We ran PBEsol on Mo4W2TaTi in R-3m, rhombohedral and found that its average DOS within approximately ±0.2 eV of the Fermi level is 0.589 states/eV per atom, its polycrystalline shear modulus in the Voigt-Reuss-Hill approximation is 104.6 GPa, its VRH Young's modulus is 276.9 GPa, its elastic tensor component C11 is 394.2 GPa, its elastic tensor component C12 is 186.8 GPa and its elastic tensor component C13 is 202.1 GPa.
We ran PET-OMAD-S (machine-learned potential) on ZrHf2S6 in Cm, monoclinic (-1% [100] uniaxial strain) and found that its energy difference ΔE with respect to the unstrained lattice is 0.644 meV/atom and its uniaxial stress σ (positive in tension) is -0.940 GPa.
We ran SevenNet-0 (machine-learned potential) on NbTaCa2O7 in Cm, monoclinic and found that its B0 is 84 GPa.
We ran PBEsol on Zn7HgS6Te2 in P3m1, trigonal (+2% (0001) biaxial strain) (remark: without LO-TO splitting) and found that its highest Γ-point phonon frequency is 328 1/cm.
We ran r2SCAN+SOC on MoTiSi4 in F222, orthorhombic and found that its formation enthalpy is -0.47 eV per atom.
We ran BEEF-vdW on LuMoO4I in C2/m (remark: doubtful) and found that its harmonic mean of the directional hole effective masses is 0.864 mₑ.
We ran r2SCAN+D3(BJ) on Nb3SeS8 in C2/m (remark: without LO-TO splitting) and found that its highest Γ-point phonon frequency is 375 1/cm.
When RuWO5 in I4mm is calculated with PBEsol, the cell length a is 5.212 Å, the lattice constant c is 8.657 Å, the density is 5.153 g/cm^3 and the average nearest-neighbor distance ⟨dNN⟩ is 1.846 Å.
When In5CoLa in P4/mmm, tetragonal is calculated with HSE06 (remark: without LO-TO splitting), the highest Γ-point phonon frequency is 183 1/cm.
We ran r2SCAN+D3(BJ) on HfPt2Se5Te in P3m1 (-2.4% biaxial strain in the (0001) plane, other dimensions held) and found that its lowest optical phonon frequency at Γ (imaginary shown as negative) is 22.87 1/cm.
When Ir3Co5Nb4 in P2/m, monoclinic is calculated with HSE06, the average DOS within approximately ±0.4 eV of the Fermi level is 0.585 states/eV per atom, the spin polarization P close to the Fermi level is -3.05 % and the maximum atom-resolved spin moment is 2.147 Bohr magnetons.
We ran DD-RSH-CAM on TlSbF6 in R-3m (+1.5% shear strain between [1-100] and [11-20]) and found that its theoretical electronic band gap is 8.14 eV.
When AgPbAlTe3 in Cm is calculated with TM (remark: doubtful), the electron effective mass is 0.29 mₑ.
When BiSrAsO6 in P312, trigonal (-2.4% (0001) biaxial strain) is calculated with r2SCAN, the theoretical Eg^dir is 2.709 eV.
When In3AlP2As2 in Amm2 (+0.5% uniaxial strain along [001]) is calculated with HSE06, the cell volume per atom is 25.6 A^3/atom.
When LaAgZn2 in F-43m (on the lattice of ScAgZn2) is calculated with r2SCAN, the theoretical electronic band gap is 0.00 eV.
When ZnTl2SiP4 in I-42m is calculated with HSE06 (remark: without LO-TO splitting), the highest Γ-point phonon frequency is 454 1/cm.
When Ge2P3N in P2_1, monoclinic is calculated with r2SCAN, the average DOS within approximately ±0.4 eV of the Fermi level is 0.133 states/eV per atom.
When ordered Mg1.5Zn0.5Au in P4/mmm, tetragonal is calculated with BLYP, the average DOS within approximately ±0.2 eV of the Fermi level is 0.291 states/eV per atom.
When Ir2CaBaGe6 in Amm2, orthorhombic (at 6 gigapascals) is calculated with r2SCAN, the theoretical electronic band gap is 0.00 eV.
When Ag3Zn3Au2La4 in Fmm2, orthorhombic is calculated with r2SCAN, the formation enthalpy is -0.52 eV per atom.
When Cu2CdSiS2Te2 in Fmm2 is calculated with N12, the cell volume per atom is 22.9 A^3/atom.
When Mo2TiSi2C5 in P3m1, trigonal is calculated with AM05, the cell volume per atom is 11.7 A^3/atom.
We ran LDA on Cu3Au-type SnPt3 and found that its formation enthalpy is -0.39 eV per atom. In experiments on it, the formation enthalpy is -200.8 kJ/mol (298 K, direct calorimetry).